DFT results

Compound, Space group, Case, Method, Cell volume per atom [Å^3/atom], experiment
cubic Al3BSb4, P-43m, under uniaxial strain of -2% in the [001] direction, DFT-PBE, 26.8, -
cubic NbC, -, (111) in-plane biaxial strain of -1.5%, DFT-PBEsol, 10.8, unstrained NbC (Fm-3m): volume 11.16 Å³/atom (diffraction)
YLuSi2O7, C2, -0.75% biaxial strain in the (001) plane, DFT-PBE, 12.9, -
rhombohedral ordered Zn0.5Cd0.5Se0.25Te0.75, R3m, -, Stillinger-Weber (force field), 29.6, -
CuPt-ordered In0.5Ga0.5P, -, (0001) in-plane biaxial strain of +0.75%, MACE-MPA-0+D3(BJ) (machine-learned potential), 23.4, -
monoclinic Ni2CuAl3, Pm, (100) in-plane biaxial strain of +0.75%, DFT-PBEsol, 12.7, -
tetragonal Fe2Co3Ni3, P4mm, -, EAM (force field), 11.2, -
trigonal ordered HfS1.5Se0.5, P3m1, (0001) in-plane biaxial strain of -3%, PBE+D3(BJ), 21.1, -
orthorhombic ordered TiSi0.5Ge0.5O4, Imm2, -, DFT-PBEsol, 9.5, -
orthorhombic CuSe2, Pnnm, -, DFT-PBEsol, 18.9, volume 20.40 Å³/atom (diffraction)
InAl5P6, P3m1, -, DFT-PBEsol, 21.2, -
Ag, Fm-3m, -, r2SCAN+rVV10, 17.0, volume 17.06 Å³/atom (diffraction)
monoclinic ordered In0.5Ga0.5N, Cm, under uniaxial strain of +0.5% in the [010] direction, PET-OMat-S (machine-learned potential), 13.8, -
trigonal CSi3, P-3m1, -, GFN1-xTB (tight binding), 16.3, -
SiO2, Fd-3m, +2.4% uniaxial strain along [001], DFT-PBE, 17.4, unstrained SiO2 (Fd-3m): volume 15.04 Å³/atom (diffraction)
tetragonal ZnSnGe2O4, I4mm, -, rev-vdW-DF2, 14.9, -